Computed values

| compound | symmetry | method | atomic volume [Å^3/atom] | lab value |
|---|---|---|---|---|
| orthorhombic CdZnAl2Ga2O8 | Imm2 | PBEsol+U | 10.4 | - |
| B19 WIr | Pmma | GGA-PBEsol | 14.7 | volume = 14.78 Å³/atom (diffraction) |
| AlInN2 | P4/mmm | GGA-PBE | 11.0 | - |
| Ga5AlN6 | P31m | r²SCAN | 11.3 | - |